Within PBEsol, Zr<sub>3</sub>N<sub>4</sub> (trizirconium tetranitride) (space group C2/m) is found to have a formation energy per atom of -1.67 eV per atom. Within rSCAN, cubic perovskite CsMgCl3 (space group Pm-3m) is found to have a hole effective mass (harmonic mean over directions) of 1.324 m_e. SrCu3Ag2 (space group P6/mmm) was studied in PBEsol, where its incompressibility equals 88 GPa. Within HSE06, ZrNi2Si2 (space group I4/mmm) is found to have an average volume per atom of 13.5 Å3/atom. Experimentally, it has a volume of 13.61 Å³/atom (diffraction). ZnO (space group F-43m) (+2.4% uniaxial strain along [001], other dimensions held) was studied in LDA, where its strain energy per atom equals 2.642 meV per atom and its tension-positive uniaxial stress equals 4.458 GPa. Within HISS, Au3Ag (space group P-6m2) is found to have an average volume per atom of 17.6 Å3/atom. Within AK13, Ba<sub>6</sub>HfO<sub>8</sub> (space group Fm-3m) is found to have an average high-frequency dielectric constant of 3.441, a static refractive index n(0) averaged over directions of 1.855 and a linear birefringence (e-ray index minus o-ray index) of 0.000. WMoS3Se (space group P3m1) (+3.6% uniaxial strain along [0001]) was studied in PET-MAD-S 1.6+D3(BJ) (machine-learned potential), where its average volume per atom equals 19.2 Å3/atom.